{"compound": "F6 Pd1 Ta1", "space_group": "Fm-3m, no. 225", "system": "at 4 GPa", "method": "PET-MAD-S 1.6 (machine-learned potential)", "volume [Å³ per atom]": 18}
{"compound": "C31H19N3", "space_group": "Cc, no. 9", "system": "-0.5% biaxial strain in the (001) plane", "experiment": "unstrained C31H19N3 (Cc): volume 10.31 Å³/atom (102 K, diffraction)", "method": "rVV10", "volume [Å³ per atom]": 10}
{"compound": "Ir1 Ni1 Sr1", "space_group": "Imma, no. 74", "system": "+0.8% uniaxial strain along [100]", "method": "PET-OMat-S (machine-learned potential)", "volume [Å³ per atom]": 18}
{"compound": "CdZn5S6", "space_group": "R3", "system": "+3% uniaxial strain along [11-20]", "method": "HSE", "volume [Å³ per atom]": 21}
{"compound": "CsCr5Se8", "space_group": "C2/m", "system": "at 1.5 GPa", "method": "r²SCAN", "volume [Å³ per atom]": 22}
{"compound": "Al4 As3 In1 N2", "space_group": "I-4m2, no. 119", "method": "optB86b-vdW", "volume [Å³ per atom]": 18}
{"compound": "Ga1 In1 K2 Te4", "space_group": "C2, no. 5", "method": "PET-MAD-S 1.6 (machine-learned potential)", "volume [Å³ per atom]": 38}
{"compound": "RbPbBi", "space_group": "P63mc", "method": "N12", "volume [Å³ per atom]": 43}
{"compound": "Sb5 Se2", "space_group": "I4/mmm, no. 139", "method": "r2SCAN+D3(BJ)", "volume [Å³ per atom]": 29}
{"compound": "Ag2 Cu3 Sn1", "space_group": "Amm2, no. 38", "system": "+1.2% uniaxial strain along [100]", "method": "r²SCAN", "volume [Å³ per atom]": 15}
{"compound": "Al1 Co2 Ga1 Pd2 Re2", "space_group": "P-4m2, no. 115", "method": "PET-OMat-S (machine-learned potential)", "volume [Å³ per atom]": 14}
{"compound": "As1 P1 Sn1 Zn1", "space_group": "I212121, no. 24", "system": "+3.6% uniaxial strain along [100]", "method": "HSE", "volume [Å³ per atom]": 24}
{"compound": "Cs3 Rb1 S2", "space_group": "P-4m2, no. 115", "method": "optB88-vdW", "volume [Å³ per atom]": 43}
{"compound": "O8 Pd4 Sr1", "space_group": "R-3m, no. 166", "system": "+1.5% biaxial strain in the (0001) plane", "method": "GGA-PBEsol", "volume [Å³ per atom]": 15}
{"compound": "Heusler Ni2CuSn", "system": "-1% biaxial strain in the (111) plane", "experiment": "unstrained Ni2CuSn (Fm-3m): volume 13.05 Å³/atom (diffraction)", "method": "r2SCAN+SOC", "volume [Å³ per atom]": 13}
{"compound": "F2 Na4 Sr1 Te2", "space_group": "P4/mmm, no. 123", "system": "at 2 GPa", "method": "rev-vdW-DF2", "volume [Å³ per atom]": 26}
{"compound": "Cu2HgZrS2Te2", "space_group": "C2", "method": "GGA-PBEsol", "volume [Å³ per atom]": 25}
{"compound": "Bi2 In1 Te4", "space_group": "R-3m, no. 166", "system": "R-3m order with 20% unlike pairs", "method": "rev-vdW-DF2", "volume [Å³ per atom]": 34}
{"compound": "Cu1 Se6 Y3", "space_group": "P-1, no. 2", "system": "+3% uniaxial strain along [001]", "method": "DFT-LDA", "volume [Å³ per atom]": 24}
{"compound": "Pt3 V1", "space_group": "P63/mmc, no. 194", "experiment": "Pt3 V1 (Pm-3m): volume 14.49 Å³/atom (diffraction)", "method": "GGA-PBEsol", "volume [Å³ per atom]": 14}
{"compound": "Cd5 Se6 Te2 Zn3", "space_group": "R3m, no. 160", "method": "r²SCAN", "volume [Å³ per atom]": 28}
{"compound": "Zn2Ni12CuAg", "space_group": "Cmmm", "method": "SevenNet-0 (machine-learned potential)", "volume [Å³ per atom]": 12}
{"compound": "Hf2 In3 Sc1", "space_group": "Cmmm, no. 65", "method": "GGA-PBEsol", "volume [Å³ per atom]": 21}
{"compound": "C2 Ge2 Nb1 Si3", "space_group": "P-4m2, no. 115", "method": "WC", "volume [Å³ per atom]": 15}
{"compound": "C1 Fe6 N2", "space_group": "P-31m, no. 162", "system": "at 15 GPa", "method": "GGA-PBEsol", "volume [Å³ per atom]": 9}
{"compound": "B4 Nb3", "space_group": "Immm, no. 71", "experiment": "volume 10.97 Å³/atom (diffraction)", "method": "rMS-RPBEl", "volume [Å³ per atom]": 10}
{"compound": "Ga5 Ni2 Rh1 Ru2", "space_group": "R-3m, no. 166", "method": "GGA-PBEsol", "volume [Å³ per atom]": 13}
{"compound": "C2 Ta1 Ti3 Tl2", "space_group": "P3m1, no. 156", "system": "at 6 GPa", "method": "r²SCAN", "volume [Å³ per atom]": 15}
{"compound": "Cr1 Cu3", "space_group": "Pm-3m, no. 221", "method": "GGA-PBEsol", "remark": "not the ground state", "volume [Å³ per atom]": 12}
{"compound": "Cu1 La4 O7", "space_group": "C2/m, no. 12", "system": "-1.6% uniaxial strain along [100]", "method": "r²SCAN", "volume [Å³ per atom]": 15}
{"compound": "WTiSSe3", "space_group": "C2/m", "method": "rev-vdW-DF2", "volume [Å³ per atom]": 21}
{"compound": "beta-Sn", "experiment": "volume 27.05 Å³/atom (diffraction)", "method": "PET-OMat-S (machine-learned potential)", "volume [Å³ per atom]": 28}